Calculated properties

Calculations on PtGeSb2Te5 [P3m1] with rev-vdW-DF2 yield a density of states within about 0.4 eV of the Fermi level of 0.533 states/eV per atom.
Calculations on an As atom occupying a Si lattice site (next to 3 Mn and 6 Sc) in Mn1 Sc1 Si1 [P-62m] (x_As = 16.7%) with DFT-PBE yield a density of states within about 0.4 eV of the Fermi level of 0.584 states/eV per atom, a spin polarisation near the Fermi level of -25.62 %, a net spin moment of the cell of 11.9 μB and a largest spin moment on one atom of 2.111 μB.
With DFT (LDA), we obtain for O8 Re2 Ta1 V1 [Cmmm] a density of states within about 0.4 eV of the Fermi level of 0.444 states/eV per atom, a spin polarisation near the Fermi level of 10.16 % and a largest spin moment on one atom of 0.837 μB.
With DFT-PBEsol, we obtain for ordered Ta0.5Nb0.5Si2 [P2] a density of states within about 0.4 eV of the Fermi level of 0.313 states/eV per atom.
Calculations on C4 Ta1 Zr3 [R-3m] with DFT-PBEsol yield a density of states within about 0.4 eV of the Fermi level of 0.231 states/eV per atom.
Calculations on a neutral As vacancy defect in pyrite-type nickel diarsenide [Pa-3] (simulation box of 24 atoms) with DFT-PBEsol yield a density of states within about 0.4 eV of the Fermi level of 0.394 states/eV per atom.
With DFT-PBEsol, we obtain for Au1 Cd1 P3 [C2/m] a density of states within about 0.4 eV of the Fermi level of 0.245 states/eV per atom.
Calculations on a neutral Zr antisite on the Hg site in Cr3Si-type Zr3Hg (simulation box of 32 atoms) with DFT-PBEsol yield a density of states within about 0.4 eV of the Fermi level of 0.983 states/eV per atom.
With DFT (LDA), we obtain for P substituting for S in Na4CaCS [P-6m2] (1 in 4) a density of states within about 0.4 eV of the Fermi level of 0.233 states/eV per atom.
Calculations on a Se atom occupying a P lattice site (4-fold site) in Ba1 P2 Pd2 [Fmmm] (1 of 12 replaced) with DFT-PBEsol yield a density of states within about 0.4 eV of the Fermi level of 0.367 states/eV per atom.
Calculations on ordered CdSe0.75S0.25 [Pm-3m] with revPBE (remark: doubtful) yield a density of states within about 0.4 eV of the Fermi level of 0.133 states/eV per atom.
With revPBE, we obtain for alpha-tungsten disilicide a density of states within about 0.4 eV of the Fermi level of 0.134 states/eV per atom.
Calculations on a Br atom occupying a Se lattice site (next to 3 Ti) in Mo1 Se2 Te2 Ti1 [P3m1] (1 of 8 replaced) with r2SCAN+D3(BJ) yield a density of states within about 0.4 eV of the Fermi level of 0.359 states/eV per atom.
With r2SCAN+rVV10, we obtain for a neutral Sn vacancy defect in Ag4 In2 Sb1 Sn1 [Pmm2] (simulation box of 32 atoms) a density of states within about 0.4 eV of the Fermi level of 0.350 states/eV per atom.
With DFT-r2SCAN, we obtain for ordered Sn0.125Ge0.625Si0.25 [P3m1] a density of states within about 0.4 eV of the Fermi level of 0.059 states/eV per atom.
Calculations on a B atom occupying a C lattice site (site 1 of 3) in C5 Nb3 W3 [Cm] (x_B = 20%) with revPBE yield a density of states within about 0.4 eV of the Fermi level of 0.400 states/eV per atom.
Calculations on VOCl [Pmmn] with rev-vdW-DF2 yield a density of states within about 0.4 eV of the Fermi level of 0.740 states/eV per atom, a spin polarisation near the Fermi level of 99.81 % and a largest spin moment on one atom of 1.869 μB. Experiment gives VOCl (Pmmn) an ordered moment of 1.3 μB (for V, 2 K, neutron powder diffraction).
With DFT-PBEsol, we obtain for a neutral vanadium vacancy defect in Hf1 N2 V1 [P-6m2] (simulation box of 32 atoms) a density of states within about 0.4 eV of the Fermi level of 0.564 states/eV per atom, a spin polarisation near the Fermi level of 4.55 %, a net spin moment of the cell of 1.435 μB and a largest spin moment on one atom of 0.380 μB.
With DFT-PBEsol, we obtain for a Ru atom occupying a Fe lattice site in filled skutterudite LaFe4P12 (x_Ru = 25%) a density of states within about 0.4 eV of the Fermi level of 0.251 states/eV per atom.
Calculations on a Mg atom occupying an In lattice site in antiperovskite Ti3InC [Pm-3m] (x_Mg = 12.5%) with DFT-PBEsol yield a density of states within about 0.4 eV of the Fermi level of 0.690 states/eV per atom.
Calculations on Pt substituting for Ag in AgCuIn4 [I422] (1 in 4) with DFT-PBEsol yield a density of states within about 0.4 eV of the Fermi level of 0.371 states/eV per atom.
With LAK, we obtain for Cd3 Nb2 Sb4 [P-43m] a density of states within about 0.4 eV of the Fermi level of 0.660 states/eV per atom.
Calculations on a Bi atom occupying a Ti lattice site (site 2 of 2) in Hf1 O8 Ti2 W1 [Cmm2] (1 of 4 replaced) with DFT-r2SCAN (remark: doubtful) yield a density of states within about 0.4 eV of the Fermi level of 0.302 states/eV per atom.
With PBE+D3(BJ), we obtain for P substituting for S (next to 2 Mo and 1 Ti) in TiMo2ReS8 [Pmm2] (1 in 16) a density of states within about 0.4 eV of the Fermi level of 0.466 states/eV per atom.